Q: What does GAM give for a (010) slab of orthorhombic Mn₂O₈WZr (Cmmm, No. 65) (thickness t = 10.5 Å) (remark: not the ground state; doubtful: it includes the strain energy of another functional's geometry)?
A: The surface energy is 0.16 J/m2.

Task: estimate the evGW@r2SCAN result for a neutral missing Te atom (V_Te) in tetragonal CuLaOTe (P4/nmm, No. 129) (cell size N_atoms = 32).
Answer: theoretical widest gap near the Fermi level 2.358 eV and theoretical gap between filled and empty levels 2.358 eV
As measured, undoped CuLaOTe (P4/nmm) has a band gap of 2.4 eV (powder, optical measurement).

Task: estimate the DFT-HSE06 result for a Sc-for-Gd substitution (Sc_Gd) (site 1 of 3) in B-type Gd₂O₃ (Sc doping level: 8.33%).
Answer: theoretical widest gap near the Fermi level 5.100 eV, theoretical gap between filled and empty levels 5.100 eV, net spin moment of the cell 77 μB and largest spin moment on one atom 6.938 μB
In the lab, Gd2O3 (C2/m) shows an optical gap of 5.1 eV (roughly, at an unstated temperature, by electron energy-loss spectroscopy, on a thinned polycrystal).

Q: What does PET-OMAD-S (machine-learned potential) give for monoclinic S₃Se₂Sn₆ (C2, No. 5)?
A: The formation energy is -0.34 eV/atom.

Task: estimate the DFT (LDA) result for a (001) slab of monoclinic Au₆RhZr₂ (C2/m, No. 12) (thickness t = 12.5 Å).
Answer: work function 5.05 eV

Q: What does DFT-HSE06 give for a (110) slab of cubic AsCdNa (F-43m, No. 216) (thickness t = 9.2 Å)?
A: The theoretical smallest direct gap is 0.818 eV.

Q: What does TM give for monoclinic Al₂Pt₈Rh (C2/m, No. 12)?
A: The density of states within about 0.4 eV of the Fermi level is 0.823 states/eV per atom.

Task: estimate the vdW-DF-C09 result for monoclinic ordered CdSiP₀.₅As₁.₅ (C2, No. 5).
Answer: volume 23.2 Å³/atom

Q: What does DFT-HSE06 give for a neutral Zn-on-Pt antisite (site 1 of 3) in Pt5Zn3 (Cmmm) (32-atom cell)?
A: The density of states within about 0.4 eV of the Fermi level is 0.326 states/eV per atom.

Q: What does r2SCAN+SOC give for K at the Ti position (15-fold site) in Ti$_{5}$Sn$_{3}$ (P6$_{3}$/mcm) (1 in every 20 substituted)?
A: The density of states within about 0.4 eV of the Fermi level is 0.831 states/eV per atom.

Q: What does DFT-r2SCAN give for Ta6Mo5Co (Immm)?
A: The density of states within about 0.4 eV of the Fermi level is 0.591 states/eV per atom, the shear modulus (Hill average) is 102.1 GPa, the Young's modulus (Hill average) is 268.1 GPa, the Poisson's ratio (Hill average) is 0.313, the longitudinal speed of sound in a polycrystal is 5.201 km/s and the transverse speed of sound in a polycrystal is 2.715 km/s.

Q: What does r2SCAN+rVV10 give for a Sb-for-Pd substitution (Sb_Pd) (site 2 of 2) in TiAl3-type InPd₃ (Sb doping level: 16.7%)?
A: The density of states within about 0.4 eV of the Fermi level is 0.364 states/eV per atom.

Q: What does GAM give for a (001) slab of tetragonal Ni₄P₂Ta (P4₂/mnm, No. 136) (thickness t = 3.5 Å)?
A: The work function is 4.57 eV.

Task: estimate the r2SCAN+D3(BJ)-ATM result for Ca substituting for La in La3ZnAlS7 (P63) (1 in 12) (remark: doubtful: it includes the strain energy of another functional's geometry).
Answer: substitution energy 2.75 eV

Q: What does PET-OMAD-S (machine-learned potential) give for HfZrNb3MoN6 (Amm2)?
A: The formation energy is -1.36 eV/atom.

Q: What does DFT-r2SCAN give for a neutral Pd-on-Sc antisite in MgScPdNi (F-43m) (32-atom cell)?
A: The mean outward shift of the defect site's first shell of neighbours is -0.029 Å and the largest shift of a host atom is 0.069 Å.

Task: estimate the DFT-PBEsol result for an In-for-Cd substitution (In_Cd) (next to 2 S and 2 Se) in orthorhombic ordered CdS₀.₂₅Se₀.₅Te₀.₂₅ (Amm2, No. 38) (In doping level: 12.5%).
Answer: theoretical gap between filled and empty levels 0.000 eV

Q: What does HSE06+D3(BJ) give for CaAgTeCl (C2/m)?
A: The theoretical band gap is 2.61 eV.

Task: estimate the DFT-HSE06 result for the (101) surface of ZnAl2Se4 (I-42m) (4.9 Å film).
Answer: surface energy 0.42 J/m2

Task: estimate the DFT-PBEsol result for a (100) slab of orthorhombic CuFrO₂ (Cmcm, No. 63) (thickness t = 13.7 Å).
Answer: surface energy 0.19 J/m2

Q: What does DFT-r2SCAN give for TiNbGe (P4/nmm)?
A: The formation energy is -0.56 eV/atom.

Task: estimate the DFT-HSE06 result for Bi substituting for Cd in NaTlCdTe2 (C2/m) (1 in 6) (remark: doubtful: it includes the strain energy of another functional's geometry).
Answer: substitution energy 1.87 eV

Q: What does DFT-PBEsol give for a C-for-O substitution (C_O) (site 1 of 2) in tetragonal O₆Ta₂Zn (P4₂/mnm, No. 136) (C doping level: 4.17%) (remark: doubtful: two programs disagree under PBEsol)?
A: The largest spin moment on one atom is 0.938 μB.

Task: estimate the DFT-PBEsol result for a neutral O vacancy (site 5 of 8) in HfZr3O8 (Cm) (36-atom cell).
Answer: theoretical widest gap near the Fermi level 3.099 eV and theoretical gap between filled and empty levels 0.820 eV